mTASK predicts that PbVO2(SeO3)F in Pbca, #61 (r2SCAN-optimized structure) has a theoretical minimum direct band gap of 3.46 eV.
SCAN predicts that fluorite-type LuH2 in Fm-3m has an a of 4.969 Å. When LuH2 (Fm-3m) is measured, a = 5.033 Å (fluorite type).
r2SCAN+D3 gives TiOBr in Pmmn an atomic volume of 18.6 Å^3/atom. As measured, it has a volume of 18.77 Å³/atom (diffraction).
LAK gives chalcopyrite cadmium germanium arsenide an atomic volume of 26.8 Å^3/atom.
HISS predicts that cubic barium stannate (r2SCAN-optimized structure) has a theoretical bandgap of 3.60 eV. Measurements on it find a band gap of 3.15 eV (powder, diffuse reflectance).
HSEsol predicts that copper iron selenide in P-42m, #111 has a theoretical minimum direct band gap of 1.57 eV.
r2SCANh gives 8H hexagonal perovskite LiBa4Ta3O12 (remark: of the electrons alone, at long wavelengths) a RI of 2.04 and an optical birefringence of 0.0590.
r2SCANh gives Cs2SnP2Se6 in P21/c, #14 an a of 10.224 Å, a lattice constant b of 13.021 Å, a unit cell dimension c of 11.482 Å and a beta of 94.49 degrees.